When Hf2Au (I4/mmm) is measured, the volume is 20.19 Å³/atom (diffraction). With GGA-PBE, we obtain for Hf2Au in I4/mmm a volume of 20 Å³/atom.

Calculations on Y3Si6N11 in P4bm with GGA-PBEsol yield a volume of 12 Å³/atom.